Q: What does DFT-PBEsol give for K2NiH4 in I4/mmm (on the lattice of Rb2NiH4)?
A: The bulk elastic modulus is 9 GPa.

Task: estimate the DFT-PBEsol result for Cu2HfSSe2 in C2/m (-1.2% axial strain in the [010] direction).
Answer: V/N 19.4 Å3/atom

Experimentally, Sn (I41/amd) at ambient pressure has a density of 7304 kg/m³ (293 K).
Q: What does DFT-r2SCAN give for bcc Sn in Im-3m (at 3 GPa)?
A: The lattice parameter a is 3.709 Å, the ρ_calc is 7.728 g/cm³, the average nearest-neighbor distance ⟨dNN⟩ is 3.212 Å, the smallest first-neighbour distance of tin is 3.212 Å, the largest Sn–ligand distance in the first coordination shell is 3.212 Å and the relative volume change is -5.059 %.

Task: estimate the DFT-PBEsol result for ordered In0.2Al0.8P0.4As0.6 in I-4m2.
Answer: orientationally averaged effective hole mass (harmonic average) 0.256 m_e, modulus of rigidity (Hill average) 38.20 GPa, polycrystalline Young's modulus (Hill) 97.82 GPa, elastic constant C11 133.9 GPa and elastic constant C12 32.93 GPa

Q: What does PET-OMat-S (machine-learned potential) give for ordered CaAl1.5Ga2.5 in Amm2 (+3% biaxial strain parallel to (010))?
A: The V/N is 21.9 Å3/atom.

Experimentally, W (Im-3m) has a volume of 15.85 Å³/atom (298 K, diffraction).
Task: estimate the DFT-r2SCAN result for W in I4/mmm.
Answer: V/N 16.3 Å3/atom

Task: estimate the DFT (LDA) result for lead iridium oxide (Pb2IrO4) in I4/mmm.
Answer: average DOS within approximately ±0.2 eV of the Fermi level 0.544 states/eV per atom

Task: estimate the DFT (LDA) result for cesium indium bromide (CsInBr3) in R-3 (remark: doubtful: it includes the strain energy of another functional's geometry).
Answer: ΔHf -1.48 eV per atom

When unstrained AgGaSe2 (chalcopyrite, I-42d) is measured, the band gap is 1.8 eV (298 K, direct).
Q: What does DFT-HSE06 give for chalcopyrite AgGaSe2 (shear strain of +1.5% between the [110] and [001] directions)?
A: The theoretical minimum direct band gap is 1.417 eV, the orientationally averaged effective hole mass (harmonic average) is 0.310 m_e, the strain energy is 0.458 meV/atom and the shear stress is 0.378 GPa.

Q: What does PET-OMat-S (machine-learned potential) give for manganese silicide (Mn12Si5) in R32?
A: The bulk elastic modulus is 161 GPa.

Task: estimate the HLE17 result for CdI2-type HfSe2 (+4.5% axial strain in the [1-100] direction).
Answer: electron band mass 0.56 m_e

Task: estimate the DFT-r2SCAN result for Na4CuCl5 in R3m.
Answer: ΔHf -1.67 eV per atom

Q: What does PET-MAD-S 1.6 (machine-learned potential) give for the Hf-Ti-Ir-Cu compound Hf2Ti2IrCu in P4/mmm?
A: The ΔHf is -0.44 eV per atom.

Q: What does PBEsol+SOC give for cesium potassium vanadium bromide (Cs2KVBr6) in Fm-3m (ferromagnetic (001) planes stacked antiferromagnetically) (remark: doubtful: it includes the strain energy of another functional's geometry)?
A: The energy relative to the solution obtained from ferromagnetic initial spins is 17.90 meV per V atom.

Q: What does DFT-PBEsol give for In7P5As2 in I-4m2 (+4.5% biaxial strain parallel to (100))?
A: The V/N is 27.8 Å3/atom.

Q: What does DFT-r2SCAN give for Cs3ReH6 in Fm-3m?
A: The V/N is 20.0 Å3/atom.